{"compound": "SrAlGaS4", "space_group": "I222", "method": "DFT (r2SCAN)", "average volume per atom [Å3/atom]": 23.7}
{"compound": "ZnTiO3", "space_group": "Cmc2_1, #36", "method": "DFT (PBEsol)", "average volume per atom [Å3/atom]": 10.5}
{"compound": "Fe5Ga", "space_group": "C2/m, #12", "method": "MACE-MPA-0 (machine-learned potential)", "average volume per atom [Å3/atom]": 12.2}
{"compound": "Sc2Ti2Sn2N", "space_group": "I4/mmm", "method": "DFT (r2SCAN)", "average volume per atom [Å3/atom]": 18.5}
{"compound": "Ta4Co3Ru5Al4", "space_group": "P-43m, #215", "method": "DFT (PBEsol)", "average volume per atom [Å3/atom]": 13.8}
{"compound": "AuCuIn", "space_group": "I4/mmm, #139", "method": "DFT (PBEsol)", "average volume per atom [Å3/atom]": 17.4}
{"compound": "CdZn4S2Te3", "space_group": "R3m, #160", "method": "PET-OMAD-S (machine-learned potential)", "average volume per atom [Å3/atom]": 25.5}
{"compound": "HfVO4", "space_group": "P2_1/c, #14", "method": "DFT (r2SCAN)", "average volume per atom [Å3/atom]": 10.6}
{"compound": "MnNiZnCd5", "space_group": "Amm2", "method": "DFT (PBEsol)", "average volume per atom [Å3/atom]": 17.2}
{"compound": "Zr3S2Se4", "space_group": "C2/m, #12", "method": "SevenNet-0+D3(BJ) (machine-learned potential)", "average volume per atom [Å3/atom]": 23.6}
{"compound": "cubic pyrochlore Pb2Ta2O7", "method": "DFT (r2SCAN)", "average volume per atom [Å3/atom]": 14.1}
{"compound": "TaSiGe", "space_group": "Fmm2, #42", "method": "PET-OMat-S (machine-learned potential)", "average volume per atom [Å3/atom]": 15.6}
{"compound": "Pt2SeS2Te", "space_group": "P1", "method": "rVV10", "average volume per atom [Å3/atom]": 21.3}
{"compound": "Sr2Ta2O7", "space_group": "Cmcm, #63", "method": "SevenNet-l3i5 (machine-learned potential)", "average volume per atom [Å3/atom]": 14.4, "experiment": "Sr2Ta2O7 (Cmc21): volume 13.84 Å³/atom (diffraction)"}
{"compound": "Mg3Y4Bi", "space_group": "R-3m, #166", "method": "DFT (r2SCAN)", "average volume per atom [Å3/atom]": 27.5}
{"compound": "Ag2SiSe3", "space_group": "Cmc2_1, #36", "method": "SevenNet-l3i5 (machine-learned potential)", "average volume per atom [Å3/atom]": 25.4}